Calculated properties

formula, symmetry, system, method, remark, result, measured
Ca₄Se₃Te, "Pm3̄m, #221", -, DFT-PBEsol, -, density 4.059 g/cm³; mean distance to the nearest neighbour 2.994 Å; lattice constant a 5.988 Å; mean distance from Se to its 6 nearest neighbours 2.994 Å; mean distance from Te to its 6 nearest neighbours 2.994 Å, -
cubic Laves phase Al₂La, -, -, DFT (r2SCAN), -, volume 22.4 Å³/atom, -
rocksalt titanium nitride, "Fm3̄m, #225", -, DFT-PBEsol, -, highest zone-centre vibration of the computed cell 559.7 cm⁻¹; Poisson's ratio (Hill average) 0.241; longitudinal speed of sound in a polycrystal 9.983 km/s; transverse speed of sound in a polycrystal 5.832 km/s; elastic Debye temperature 915.5 K, "Poisson's ratio 0.19 (cubic), longitudinal speed of sound 9.4 km/s (Brillouin scattering), transverse speed of sound 5.72 km/s (Brillouin scattering), Debye temperature 636 K (rock-salt (B1))"
CsCl-type AuLu, -, "+3% biaxial strain parallel to (001), zero out-of-plane strain", DFT-PBEsol, without LO-TO splitting, highest zone-center phonon frequency 73 cm-1, -
YB6, Pm-3m, +3% biaxial strain in the (001) plane, LAK, -, density of states within about 0.2 eV of the Fermi level 0.125 states/eV per atom, -
AuInSn, P4/nmm, -, DFT (r2SCAN), -, volume 24.5 Å³/atom, -
TiCuAl intermetallic, "I4mm, #107", -, DFT (r2SCAN), -, density of states within about 0.2 eV of the Fermi level 0.652 states/eV per atom; mean Fermi velocity 3.286 10⁵ m/s; shear modulus (Hill average) 70.06 GPa; Young's modulus (Hill average) 178.9 GPa; elastic constant C11 184.2 GPa; elastic constant C12 105.8 GPa, -
Nb2C, P-3m1, at 12 GPa, DFT (r2SCAN), -, volume 13.5 Å³/atom, -
LaZn₅ intermetallic, "P6/mmm, #191", -, PET-OMAD-S (machine-learned potential), -, formation energy -0.28 eV/atom, "formation enthalpy -188 kJ/mol (give or take 0.039, at 298 K, by solution calorimetry in tin)"
chalcopyrite copper aluminum diselenide, -, -, DFT-PBEsol, -, shear modulus (Hill average) 29.48 GPa; Young's modulus (Hill average) 77.98 GPa; elastic constant C11 97.90 GPa; elastic constant C12 59.70 GPa; elastic constant C13 61.63 GPa, -
wurtzite zinc oxide, "P6₃mc, #186", "(0001) biaxial strain, ε = +2.4%", DFT-PBEsol, -, volume 12.1 Å³/atom, "unstrained ZnO (P63mc): volume 11.90 Å³/atom (293 K, diffraction)"
B₂NP, "P4̄m2, #115", -, DFT-PBEsol, without LO-TO splitting, highest zone-center phonon frequency 975 cm-1, -
Zn2SO, P-4m2, -, DFT-PBE, -, calculated band gap 0.57 eV, ZnO0.5S0.5 (alloy): band gap 2.6 eV (film)
α-titanium, -, "(0001) biaxial strain, ε = -1.5%", revPBE, -, density of states within about 0.2 eV of the Fermi level 1.030 states/eV per atom; mean Fermi velocity 2.822 10⁵ m/s, -
C (carbon), "Fd3̄m, #227", -, DFT-PBEsol, -, density 3.546 g/cm³; mean distance to the nearest neighbour 1.540 Å; lattice constant a 3.557 Å; mean distance from the C site to its 4 nearest neighbours 1.540 Å, "density 3515 kg/m³ (diamond, CVD diamond), a = 3.57 Å (diamond, experimental reference value)"
B₈NP₇, "P3m1, #156", -, PET-OMAD-S (machine-learned potential), -, formation energy -0.39 eV/atom, -
LiI (lithium iodide), "Fm3̄m, #225", "(001) biaxial strain, ε = +1.5%", DFT-PBE, doubtful: the result may owe much to the strain of another method's geometry, mean electron effective mass 0.58 m_e, -
AsB₂Sb, "R3m, #160", uniaxially strained by +1.5% along [0001], PBE+D3, -, mean electron effective mass 0.30 m_e, -
BrKO₃, "R3m, #160", "(0001) biaxial strain, ε = +2.4%", DFT (LDA), -, calculated band gap 3.07 eV, -
C15 ZrZn2, Fd-3m, -3% uniaxial strain along [001], PET-MAD-S 1.6 (machine-learned potential), -, volume 16.1 Å³/atom, unstrained ZrZn2 (Fd-3m): volume 16.86 Å³/atom (diffraction)
AlB2-type HfB2, P6/mmm, -2.4% uniaxial strain along [0001], DFT-PBEsol, -, "density of states within about 0.2 eV of the Fermi level 0.105 states/eV per atom; Drude plasma energy (mean over directions) 4.649 eV; Drude plasma energy (in the basal plane) 4.777 eV; Drude plasma energy (along c) 4.382 eV; resistivity times mean free path, ρλ (mean over directions) 21.94 10⁻¹⁶ Ω m²; resistivity times mean free path, ρλ (in the basal plane) 20.51 10⁻¹⁶ Ω m²", -
TiSiO₄ (titanium orthosilicate), "I4̄, #82", cell parameters taken from GeSiO₄, DFT (r2SCAN), -, mean distance to the nearest neighbour 1.649 Å; mean distance from the Ti site to its 4 nearest neighbours 1.803 Å, -
CsCl-type ruthenium monosilicide, -, uniaxially strained by +0.75% along [110], PET-OMAD-S (machine-learned potential), -, "energy relative to the unstrained cell 0.572 meV/atom; uniaxial stress, positive in tension 1.982 GPa", -
NaAg2, Fd-3m, -, DFT (r2SCAN), without LO-TO splitting, highest zone-center phonon frequency 214 cm-1, -